DFT results

Ni3Fe4 in Immm, No. 71, biaxially strained by -2.4% in the (001) plane | MEAM (force field) | volume 11.2 Å³ per atom
ordered Si0.5Ge0.5 in Pmm2, No. 25 | LDA | bulk modulus 86 GPa
ordered Ti0.5Zr0.5N in P4/mmm, No. 123, at p = 4 GPa | GGA-PBE | density of states within about 0.2 eV of the Fermi level 0.417 states/eV per atom | mean Fermi velocity 7.310 10⁵ m/s
cubic TiPbO3 | GW (G0W0 from PBE) | computed smallest direct gap 2.833 eV
ordered SnSe1.25S0.75 in Cm, No. 8, +0.5% [100] uniaxial strain | GGA-PBE | electron effective mass 0.35 electron masses
ordered Hf0.25Zr0.25Ti0.5N in Cm, No. 8, +1.5% [010] uniaxial strain | GGA-PBEsol | volume 10.6 Å³ per atom
19H-SiC | HSE06@PBE | computed smallest direct gap 4.160 eV; vs experiment: SiC (cubic, F-43m): smallest direct gap = 6.0 eV (300 K)
Zn2MgTe3 in P3m1, No. 156 | GGA-PBEsol | computed smallest direct gap 1.300 eV
WMoO6 in P4/nmm, +3% biaxial strain in the (001) plane | GGA-PBEsol (remark: doubtful: the gap is so narrow that the bands may be crossed or inverted) | computed band gap 0.10 eV
vacancy-ordered double perovskite Cs2TeI6, +2% [111] uniaxial strain | GGA-PBEsol | volume 44.0 Å³ per atom
Fe2Co3PtNi2 in Pmmm | GGA-PBEsol | magnetic moment 1.48 μB per atom
GaIn2P3 in P3m1, No. 156, +2.4% shear, axes [1-100] and [11-20] | GGA-PBEsol | energy relative to the unstrained cell 1.686 meV/atom | shear stress 0.952 GPa
VN in P63/mmc, No. 194, biaxially strained by -2% in the (0001) plane | r²SCAN (remark: without LO-TO splitting) | highest zone-center phonon 618 cm⁻¹
orthorhombic BaI2 in Pnma, No. 62 | PET-MAD-S 1.6+D3(BJ) (machine-learned potential) | volume 41.7 Å³ per atom; vs experiment: volume = 42.18 Å³/atom (diffraction)
LaAlSi in I41md | PET-MAD-S 1.6 (machine-learned potential) | volume 23.1 Å³ per atom
Ni3Sb in Pmmn, -1% uniaxial strain along [001] | PET-OMAD-S (machine-learned potential) | volume 12.4 Å³ per atom; vs experiment: unstrained Ni3Sb (Pmmn): volume = 13.02 Å³/atom (diffraction)